First-principles data

At the SCAN level, Bi2Si3S9 in P63/m (remark: doubtful: it includes the strain energy of another functional's geometry) shows a formation energy of -0.49 eV atom⁻¹. At the hybrid DFT (HSE06) level, PbCd$_4$Se$_5$ (lead cadmium selenide) in R3m (remark: doubtful: it includes the strain energy of another functional's geometry) shows a formation energy of -0.67 eV atom⁻¹. At the DFT (r2SCAN) level, NaAgO2 in Cmcm shows a formation energy of -0.79 eV atom⁻¹. According to WC, intermetallic MoRu in R-3m has a formation energy of 0.13 eV atom⁻¹. According to DFT-PBEsol, tantalum monoxide in I-4m2 has a formation energy of -1.46 eV atom⁻¹. According to TM, SrGa$_2$P$_2$ (strontium gallium phosphide) in P6$_3$/mmc has a formation energy of -0.65 eV atom⁻¹. According to RPA@r²SCAN, ScP in P63/mmc has a formation energy of -1.52 eV atom⁻¹. Experimentally, ScP (Fm-3m) has a formation enthalpy of -343 kJ/mol (298 K, Knudsen effusion at 1767-2209 K). According to SevenNet-0 (machine-learned potential), In$_3$AlP$_2$Sb$_2$ in Cm has a formation energy of -0.18 eV atom⁻¹. According to PET-OMat-S (machine-learned potential), intermetallic TiMn$_2$Ga$_5$ in I4/mmm has a formation energy of -0.25 eV atom⁻¹. At the DFT (LDA) level, intermetallic Y$_4$Ir$_7$Pb$_6$ in Im-3m (remark: doubtful: it includes the strain energy of another functional's geometry) shows a formation energy of -0.35 eV atom⁻¹. According to DFT (LDA), InTiTe$_2$ (indium titanium telluride) in P4/mmm (remark: doubtful: it includes the strain energy of another functional's geometry) has a formation energy of -0.20 eV atom⁻¹. According to DFT (r2SCAN), LiFeS2 in I-42d has a formation energy of -0.96 eV atom⁻¹. According to PET-OMat-S (machine-learned potential), PdPt$_3$GeSi$_3$ in R3m has a formation energy of -0.44 eV atom⁻¹. According to DFT (r2SCAN), intermetallic HfAuCuIn in F-43m has a formation energy of -0.30 eV atom⁻¹. At the DFT (r2SCAN) level, Ta3V2Mo4 in P-3m1 shows a formation energy of -0.10 eV atom⁻¹. At the PET-OMAD-S (machine-learned potential) level, a 2D form of GeSbGaTe$_4$ shows a formation energy of -0.12 eV atom⁻¹. At the rSCAN level, intermetallic MgZrIrAl in F-43m shows a formation energy of -0.72 eV atom⁻¹. At the PBE+U level, CoBi$_2$CrO$_6$ (cobalt bismuth chromium oxide) in P-1 shows a formation energy of -1.69 eV atom⁻¹. At the DFT-PBEsol level, Hg3SnSe2Te2 in P4mm shows a formation energy of -0.17 eV atom⁻¹. According to rev-vdW-DF2, Sn$_3$Se$_3$S$_2$Te in Cm has a formation energy of -0.33 eV atom⁻¹. According to hybrid DFT (HSE06), intermetallic Co$_2$NiAl in P4/mmm (remark: doubtful: it relaxed to a cell whose proportions differ from the given one's by over 8%) has a formation energy of -0.38 eV atom⁻¹. At the OFR2 level, intermetallic HfMnRhNi in F-43m shows a formation energy of -0.44 eV atom⁻¹. According to DFT-PBEsol, intermetallic TaRuCoAl in Pmmm has a formation energy of -0.46 eV atom⁻¹. At the DFT-PBEsol level, Pb4PtS2Se3 in R3m shows a formation energy of -0.39 eV atom⁻¹.